First-principles data

- NbMoN2 in P-6m2, (11-20) surface, 8.7 Å film: GGA-PBE (remark: doubtful: it includes the strain energy of another functional's geometry) surface formation energy 2.1 J m-2
- tantalum oxide Ta2O5 in Pbam, Cl at the O position (Cl_O) (site 1 of 3), on 1 of 20 sublattice sites: GGA-PBEsol lattice parameter a 5.846 Å, unit-cell parameter b 12.00 Å, unit-cell edge length c 3.668 Å, average nearest-neighbor distance at the 2-coordinate dopant site 2.516 Å, volumetric strain based on volume per atom 5.615 %
- (001) B1 CsCl surface, 3.4 Å slab: PBE+D3(BJ) (remark: doubtful: it includes the strain energy of another functional's geometry) surface formation energy 0.2 J m-2
- Pb4Al2TaNbO12 in I4/mmm, neutral native Al interstitial (Al_i), 40-atom simulation cell: r²SCAN calculated maximum gap around the Fermi energy 1.261 eV, calculated HOMO-LUMO energy gap ΔEHL 0.000 eV
- calcium palladium gold silicide Ca2Pd3AuSi4 in C222: GGA-PBE D(E) averaged from about 0.4 eV below to about 0.4 eV above EF 0.467 states/eV per atom, ΔE_mix vs. I4/mmm CaPd2Si2 and I4/mmm CaAu2Si2 -0.178 meV atom⁻¹
- Sc2AlN3 in Immm, (001) surface, 4.6 Å film: GGA-PBEsol surface formation energy 3.2 J m-2
- AlGaAsSb in Pm: LDA ΔE_mix vs. P3m1 Ga2AsSb and P3m1 Al2AsSb 3.813 meV atom⁻¹
- NbAsP, thin film exposing the (100) face, ca. 8 Å thick, in the ordered crystal's own setting, outermost As sites occupied by Sb: GGA-PBEsol D(E) averaged from about 0.2 eV below to about 0.2 eV above EF 0.471 states/eV per atom
- calcium tin tantalum oxide CaSn3Ta4O14 in R-3m: SevenNet-0 (machine-learned potential) GH 75.62 GPa, E_VRH 193.3 GPa, maximum zone-centre vibrational frequency of the computational cell 817.6 1/cm, Hill-averaged Poisson ratio 0.278, longitudinal sound speed in the polycrystalline material 5.798 km s⁻¹, polycrystalline shear wave velocity 3.214 km s⁻¹
- Pb2Ge2SSe2Te, free-standing 2D crystal: GGA-PBE (remark: doubtful) ionization potential (IP) 4.4 eV
- Bi2S3 in R-3m: r2SCAN+D3(BJ) average volume per atom 26 A^3/atom [experiment: Bi2S3 (Pnma): volume 25.36 Å³/atom (diffraction)]
- titanium vanadium germanide TiVGe4 in F222: GGA-PBEsol D(E) averaged from about 0.4 eV below to about 0.4 eV above EF 0.476 states/eV per atom
- SnO in Pmn21, sheet, 4 layers: r2SCAN+rVV10 ionization potential (IP) 5.2 eV [experiment: SnO (P4/nmm): ionisation energy 4.65 eV (film, p-type, measured in air, photoelectron spectroscopy in air)]
- (11-20) CdSiCS surface in P3m1, 5.0 Å slab: PET-OMAD-S (machine-learned potential) surface formation energy 0.8 J m-2
- cobalt iron silicide Co2FeSi in Fm-3m, Ru at the Fe position (Ru_Fe), on 1 of 8 sublattice sites: GGA-PBEsol energy of substitution 1.2 eV
- gallium aluminum arsenide Ga3Al2As5 in Cm, P at the As position (P_As) (site 5 of 5), on 1 of 15 sublattice sites: GGA-PBEsol calculated maximum gap around the Fermi energy 1.057 eV, calculated HOMO-LUMO energy gap ΔEHL 1.057 eV [experiment: Al0.40Ga0.60As (alloy, F-43m): band gap 1.92 eV (film, 296 K, band-edge photoluminescence peak energy, composition by AES)]